First-principles data

ZrSi<sub>2</sub>N<sub>4</sub> in Pm, ε_[010] = -1.2%, uniaxial / LDA (remark: doubtful: the k-points may have missed a band edge, or a crossing of bands) / m<sub>e</sub>* 1.09 m0
wurtzite ZnTe in P63mc / PBEsol (remark: without LO-TO splitting) / highest Γ-point phonon frequency 184 1/cm [measured: ZnTe (F-43m): highest zone-centre phonon = 176.8 cm⁻¹ (inelastic neutron scattering at room temperature)]